DFT results

With PBEsol, we obtain for orthorhombic Nb3Ta2W3 (Immm) a compression modulus of 234 GPa. Calculations on wurtzite-derived Mg2N3P (uniaxially strained by -2.4% along [010]) with HSE06+BSE yield an Eb (lowest direct exciton) of 0.534 eV, a spectral position of the lowest-energy bright exciton of 5.348 eV and a refractive index at λ = 589 nm from the Bethe–Salpeter equation of 2.103. Calculations on trigonal PtS6SnZr (P3m1) (+0.5% biaxial strain parallel to (0001)) with MVS yield a hole effective mass (harmonic mean over directions) of 1.948 m_e. Calculations on trigonal Ge2NiPdPt2 (P3m1) (at a pressure of 1.5 GPa) with r2SCAN yield a cell parameter a of 4.001 Å, a lattice parameter c of 6.465 Å, a crystal density of 12.98 g/cc, an average nearest-neighbor distance of 2.447 Å, a shortest bond length from Ni to its first coordination sphere of 2.380 Å and a maximum distance from Ni to its first-shell neighbors of 2.761 Å. Calculations on PbGe2SeTe2 (Immm) with TM (remark: doubtful: it includes the strain energy of another functional's geometry) yield a formation energy of -0.18 eV per atom. Calculations on hexagonal O3PtSr (P63/mmc) with PBEsol yield a lowest zone-centre optic mode frequency (negative when imaginary) of -67.54 cm⁻¹, a relative permittivity εr (electronic contribution, averaged over directions) of 5.210 and a directionally averaged long-wavelength refractive index of 2.282. With HSE06, we obtain for Cu4AgAl5 (P4/mmm) (+2.4% uniaxial strain along [110]) a computed E_gap of 0.00 eV. Calculations on ZrB12 (Fm-3m) (+2.4% biaxial strain in the (111) plane, other dimensions held) with LDA yield a DOS near EF (about ±0.4 eV) of 0.106 states/eV per atom. Experimentally, CF4 (C2/c) at ambient pressure has a volume of 13.32 Å³/atom (diffraction). Calculations on α-CF4 (C2/c) (at 4 GPa) with LDA yield a mean atomic volume of 9.5 Å³ per atom. Calculations on tetragonal BiCeTe (P4/nmm) (-4.5% biaxial (100) strain at constant perpendicular cell length) with PBEsol yield a net magnetization of 0.21 Bohr magnetons per atom. Calculations on orthorhombic AlAuO2 (Pna21) (using the AgAlO2 cell parameters) with LAK yield an electron effective mass m* of 0.73 m_e. With HSE06, we obtain for orthorhombic C2Ni2Y (Fddd) a DOS near EF (about ±0.2 eV) of 0.334 states/eV per atom.